First-principles data

Crystal	Symmetry	System	Method	Remark	Result	measured
Pt2Au3	R-3m	+2% biaxial strain in the (0001) plane	HSE06	-	calculated band gap 0.00 eV	-
GePtS2Se2	Imm2	-	HSE06	-	m_e* 0.37 mₑ	-
B7NP6	R3	-	PET-OMat-S+D3(BJ) (machine-learned potential)	-	softest optical mode frequency at q = 0 (negative if unstable) 307.1 cm⁻¹	-
L10 NbIr	-	+1.6% biaxial strain in the (110) plane	N12	without LO-TO splitting	highest phonon wavenumber at q = 0 (without LO–TO splitting) 195 cm⁻¹	-
ordered Ga0.5Al0.5P0.75As0.25	P3m1	-	PBEsol	without LO-TO splitting	highest phonon wavenumber at q = 0 (without LO–TO splitting) 441 cm⁻¹	-
NaIH6	R-3m	-	r²SCAN-L	-	formation enthalpy 0.75 eV atom⁻¹	-
Ti2HgCl4	C2/m	at 2 GPa	r²SCAN+rVV10	-	a 17.01 Å; length of lattice vector b 3.176 Å; cell parameter along the c axis 5.759 Å; ρ 4.681 g/cc; average nearest-neighbour interatomic distance 2.545 Å	-
MgLaCu2	P63/mmc	-	PBEsol	-	V/N 19.9 Å3/atom	-
NbNi2Si2	I4/mmm	-	HSE06	-	electronic DOS in a window of about ±0.2 eV centered on the Fermi energy 0.289 states/eV per atom; modulus of rigidity (Hill average) 95.76 GPa; Young's modulus (Voigt–Reuss–Hill average) 249.7 GPa; C11 299.7 GPa; C12 159.8 GPa; C13 163.6 GPa	-
B2NP	Pmn21	-2.25% uniaxial strain along [010]	r2SCAN	-	longest N bond length in the first coordination shell 1.722 Å; average lateral strain 0.341 %	-
LuCuSe2	C2/m	-	r2SCAN	-	V/N 22.3 Å3/atom	-
rocksalt barium oxide	-	at 8 GPa	r2SCAN	without LO-TO splitting	highest phonon wavenumber at q = 0 (without LO–TO splitting) 148 cm⁻¹	BaO (Fm-3m) at ambient pressure: highest zone-centre phonon = 146 cm⁻¹ (infrared TO mode)
Ca2TaO4	I4/mmm	at 2 GPa	TM	-	V/N 13.4 Å3/atom	-
Ta3P5	Cmcm	+3% biaxial strain in the (010) plane, other dimensions held	r²SCAN+SOC	-	electronic DOS in a window of about ±0.4 eV centered on the Fermi energy 0.459 states/eV per atom	-
BeHg2MgTe4	I-4	-	HSE06	-	formation enthalpy -0.50 eV atom⁻¹	-
Mg2InRu3Ir3Sn3	Imm2	-	r²SCAN+SOC	-	electronic DOS in a window of about ±0.4 eV centered on the Fermi energy 0.230 states/eV per atom; enthalpy of mixing ΔH_mix from the F-43m end members MgRuIrSn and InRuIrSn -30.69 meV/atom	-
MgLaPt2P2	P-3m1	-	HSE06	-	calculated band gap 0.00 eV	-
Sc4Te3SeS3	C2	-	PBEsol	-	V/N 23.2 Å3/atom	-
CaCo2Si2	I4/mmm	-	r2SCAN	-	V/N 14.8 Å3/atom	-
ordered VS1.5Te0.5	P3m1	-	rSCAN	doubtful: it includes the strain energy of another functional's geometry	formation enthalpy -0.88 eV atom⁻¹	-
Ni3Ga2Al	P-3m1	-	r2SCAN	-	a 4.063 Å; cell parameter along the c axis 4.972 Å; ρ 8.000 g/cc; average nearest-neighbour interatomic distance 2.476 Å	-
Zr3SnO8	I-42m	-	MS-PBEl	doubtful: the cell and its end members may not have kept one structure	enthalpy of mixing ΔH_mix from the P42/nmc end members ZrO2 and SnO2 -7.304 meV/atom	-
FeSi2 (iron disilicide)	P4/mmm	-2.4% biaxial strain in the (001) plane, other dimensions held	PBEsol	-	softest optical mode frequency at q = 0 (negative if unstable) 241.4 cm⁻¹	-
Ga4SnSb2Te	I-42m	-	PET-OMAD-S (machine-learned potential)	-	C44 31.39 GPa; Poisson's ratio (Voigt–Reuss–Hill average) 0.276; polycrystalline longitudinal sound velocity 3.752 km/s; aggregate shear-wave velocity V_S 2.086 km/s; Debye characteristic temperature from elastic data 225.3 K	-